Formula; Symmetry; Case; experiment; Theory; Remark; Result
Zn₃SnSe₄; I4̄2m; -; -; r²SCAN; -; hole mass (harmonic mean over directions) 0.638 m_e
wurtzite MgTe; P63mc; -; -; WC; -; hole mass (harmonic mean over directions) 0.444 m_e
WMo₂Se₆; P6̄m2; +3% (0001) biaxial strain; -; r2SCAN+D3(BJ); -; "hole mass (harmonic mean over directions) 0.838 m_e; energy relative to the unstrained cell 24.72 meV/atom; mean in-plane stress, positive in tension 6.085 GPa"
CsKCuBrCl₆; P4₂/mmc; -; -; GGA-PBEsol; -; "hole mass (harmonic mean over directions) 0.414 m_e; energy relative to the I-4m2 order -0.277 meV/atom"
Li₄OBr₂; I4/mmm; +2% (110) biaxial strain; -; GGA-PBEsol; -; "hole mass (harmonic mean over directions) 2.310 m_e; energy relative to the unstrained cell 2.551 meV/atom; mean in-plane stress, positive in tension 1.361 GPa"
K₂PbCl₄; C2/m; -; -; r²SCAN; -; "hole mass (harmonic mean over directions) 1.275 m_e; shear modulus (Hill average) 8.64 GPa; Young's modulus (Hill average) 22.17 GPa; Poisson's ratio (Hill average) 0.283; longitudinal speed of sound in a polycrystal 2.970 km/s"
In₂Al₃AsSb₄; Cm; -; -; GGA-PBEsol; -; hole mass (harmonic mean over directions) 0.109 m_e
SrAsH; R3m; -1.5% (0001) biaxial strain; -; r2SCAN+rVV10; -; "hole mass (harmonic mean over directions) 0.282 m_e; median energy of the optical transitions 4.499 eV; energy relative to the unstrained cell 2.588 meV/atom; mean in-plane stress, positive in tension -1.214 GPa"
γ-Bi₂Sn₂O₇; -; +1% (110) biaxial strain; -; GGA-PBEsol; doubtful; hole mass (harmonic mean over directions) 3.176 m_e
3R-MoSe₂; -; ε_[0001] = +1%, uniaxial; MoSe2 (P63/mmc): hole mass = 0.6 m_e (monolayer, 80 K, micro-ARPES); r2SCAN+D3(BJ); -; "hole mass (harmonic mean over directions) 0.929 m_e; energy relative to the unstrained cell 0.175 meV/atom; uniaxial stress, positive in tension 0.431 GPa"
InGaAl₅P₇; R3m; -1% (0001) biaxial strain; -; GGA-PBEsol; -; "hole mass (harmonic mean over directions) 0.378 m_e; energy relative to the unstrained cell 2.388 meV/atom; mean in-plane stress, positive in tension -1.838 GPa"
CsNa₃S₂; P4̄m2; -; -; TASK; -; hole mass (harmonic mean over directions) 1.686 m_e
CsKCa₂Bi₂; P4mm; -; -; WC; doubtful; hole mass (harmonic mean over directions) 2.686 m_e
Sn₂Ge₂SeTe₃; Pm; -; -; GLLB-SC; -; hole mass (harmonic mean over directions) 0.352 m_e
HfSn₂SSe₅; P3m1; ε_[11̄00] = -0.75%, uniaxial; -; rev-vdW-DF2; -; "hole mass (harmonic mean over directions) 0.477 m_e; energy relative to the unstrained cell 0.472 meV/atom; uniaxial stress, positive in tension -0.757 GPa"
demicheleite-(Br) (BiSBr); Pnma; +3.6% (010) biaxial strain; -; rev-vdW-DF2; doubtful; hole mass (harmonic mean over directions) 1.188 m_e
SrH₂F₄; Fddd; -; -; LDA; -; hole mass (harmonic mean over directions) 4.633 m_e
ZrTiO4; Pmmm; -; -; r²SCAN; -; hole mass (harmonic mean over directions) 2.207 m_e
OsP₄; C222₁; -; -; GGA-PBEsol; -; "hole mass (harmonic mean over directions) 0.338 m_e; shear modulus (Hill average) 117.2 GPa; Young's modulus (Hill average) 287.4 GPa; Poisson's ratio (Hill average) 0.226; longitudinal speed of sound in a polycrystal 6.994 km/s"
C₄H₁₁NO₂Se; Pmn2₁; -; -; rVV10; -; "hole mass (harmonic mean over directions) 1.351 m_e; shear modulus (Hill average) 8.39 GPa; Young's modulus (Hill average) 20.98 GPa; Poisson's ratio (Hill average) 0.251"
CaZrO₃; R3̄c; -; -; N12; -; hole mass (harmonic mean over directions) 0.803 m_e
C₁₇H₂₂B₁₀; P1̄; -; -; HSE06+D3; doubtful; hole mass (harmonic mean over directions) 5.638 m_e
C₈H₁₂; C2/c; pressurized to 2 GPa; -; PBEsol+D3(BJ); -; hole mass (harmonic mean over directions) 4.516 m_e
ilmenite-type ZnSiO₃; -; -; -; SOGGA; doubtful; hole mass (harmonic mean over directions) 2.288 m_e